First-principles data

With DFT (PBEsol), we obtain for AuGaTeSe in I212121 an atomic volume of 26.8 A^3/atom. With r2SCAN meta-GGA, we obtain for CdHOBr in P6₃mc (+3% (0001) biaxial strain) a total (electronic + ionic) dielectric constant of 9.7. Calculations on Mg2AlGa3O8 in R-3m (+4.5% shear strain between [11-20] and [1-100]) with HSE06 hybrid DFT yield a calculated band gap of 5.34 eV. With r2SCAN meta-GGA, we obtain for BeHg₂MgTe₄ in I4̄ (remark: without LO-TO splitting) a highest phonon wavenumber at q = 0 (without LO–TO splitting) of 418 cm-1. With r2SCAN meta-GGA, we obtain for Sc₂N in P6₃mc (remark: without LO-TO splitting) a highest phonon wavenumber at q = 0 (without LO–TO splitting) of 461 cm-1. Calculations on KNa₂VO₄ in I4̄2m (external pressure of 5 GPa) with HSE06 hybrid DFT yield a relative volume variation of -9.453 %. With DFT (PBEsol), we obtain for SrMg₂Sb₂O₈ in R3̄ (remark: without LO-TO splitting) a highest phonon wavenumber at q = 0 (without LO–TO splitting) of 768 cm-1. With DFT (PBEsol), we obtain for zinc germanium nitride (ZnGeN₂) in P6₃/mmc an atomic volume of 13.0 A^3/atom. Experiment gives ZnGeN2 (Pna21) a volume of 11.40 Å³/atom (diffraction). With DFT (PBEsol), we obtain for TaAgGa₂ in P4/mmm a calculated band gap of 0.00 eV. With DFT (PBEsol), we obtain for PbCd4Te2Se3 in Cm an electron effective mass m* of 0.41 m0. Calculations on Ca2Cu3Sb in R-3m with r2SCAN meta-GGA yield a heat of formation of -0.26 eV/atom. Calculations on Mg5Se2Te3 in I-4m2 (on the lattice of Mg5S2Te3) with r2SCAN meta-GGA yield a total (electronic + ionic) dielectric constant of 6.9.